[PBE] TiCuSn [P63mc], +1.5% shear strain between [1-100] and [11-20]: density of states within about 0.2 eV of the Fermi level = 0.510 states/eV per atom
[r2SCAN] Pb2Mo [P6222]: volume = 22.1 Å³ per atom
[PET-OMAD-S (machine-learned potential)] AuMgNa4 [I422]: volume = 27.6 Å³ per atom
[GFN1-xTB (tight binding)] Ti5C2N3 [R-3m], -3% biaxial strain in the (0001) plane: energy relative to the unstrained cell = 23.87 meV/atom, mean in-plane stress, positive in tension = -14.62 GPa
[PET-OMat-S (machine-learned potential)] CaMoO3 [Cmcm], -4.5% biaxial strain in the (001) plane, other dimensions held (remark: doubtful: it relaxed to a cell whose proportions differ from the given one's by over 8%): energy relative to the unstrained cell = 54.28 meV/atom, mean in-plane stress, positive in tension = -17.59 GPa
[GLLB-SC] WMoS2Se2 [P3m1], -3.6% biaxial strain in the (0001) plane: hole mass (harmonic mean over directions) = 0.858 m_e
[PET-OMat-S (machine-learned potential)] Ag3ScC [Pm-3m]: lowest optical phonon at the zone centre (negative if imaginary) = 46.21 cm⁻¹
[PBE] Al2PAs [Cc] (remark: doubtful: it includes the strain energy of another functional's geometry): energy of formation = -0.57 eV per atom
[HSE06] Mn2Y2S7 [Fd-3m], spins ferromagnetic: largest spin moment on one atom = 3.461 μB
[SevenNet-l3i5 (machine-learned potential)] In [I4/mmm]: volume = 27.7 Å³ per atom [experiment: volume = 25.49 Å³/atom (diffraction)]
[PBE+D3(BJ)] ReMoW2S8 [Cm], -1% biaxial strain in the (100) plane: lattice constant a = 24.84 Å, lattice constant b = 3.113 Å, lattice constant c = 5.399 Å, density = 7.384 g/cm³, mean distance to the nearest neighbour = 2.393 Å, shortest distance from Mo to its first shell of neighbours = 2.395 Å
[PBE] FeInNP [Pmm2], +3% biaxial strain in the (001) plane: density of states within about 0.2 eV of the Fermi level = 0.632 states/eV per atom, mean Fermi velocity = 3.328 10⁵ m/s